Simulation summary

crystal; symmetry; functional; remark; calculated band gap [eV]; measured
trirutile Ta2CoO6; -; HSE; -; 3.88; optical gap = 3.22 eV (taking the gap as direct, at an unstated temperature, by diffuse reflectance, on a powder)
Na2InAlTe4; I-42m; HSEsol; -; 1.66; -
SrHfS3; Pnma; HSE06+D3; -; 1.28; -
cubic antiperovskite SnBa3O; -; r²SCAN; -; 0.00; -
tetragonal MoSrO4; -; DD-r2SCANH with spin-orbit coupling; -; 6.65; -
HgAg2SiTe2Se2; C2; HSE; -; 1.24; -
NaCaSiO4H; P21; r2SCANh; -; 6.12; -
SnAuPt6; Fm-3m; r²SCAN; -; 0.00; -
WSr3O6; P21/c; r2SCANh; -; 4.37; -
AlInCu2SeS3; P1; DD-RSH-CAM with spin-orbit coupling; -; 2.48; -
GaAgTeS; Cc; r2SCANh; -; 1.66; -
Cu2Nd4O7; C2/m; r2SCAN+U+rVV10; 4f levels left out; 2.23; -
Mg2GaSbN4; Pmn21; DD-r2SCANH with spin-orbit coupling; -; 3.20; -
ZnMg3Se4; P-43m; HSE; -; 3.17; -
Al3InTe4; P63mc; HSEsol; -; 1.38; -
MgSb4Te7; P-3m1; HSE06+D3; -; 0.34; -
YAl; Pm-3m; r²SCAN; -; 0.00; -
FeIr; Pm-3m; r²SCAN; -; 0.00; -
La2MgSnO6; P21/c; DD-r2SCANH with spin-orbit coupling; -; 6.89; -
TaTiN; P4/nmm; r²SCAN; -; 0.00; -
Sr2GeO4; P21/c; HSE; -; 5.61; -
AgTmTe2; P-3m1; HSE; 4f levels left out; 1.18; -
Hg2GeSe4; I-4; r²SCAN; -; 0.79; band gap = 1.17 eV (powder, UV-vis diffuse reflectance)
Ta6W5Os; Immm; r2SCAN+rVV10; -; 0.00; -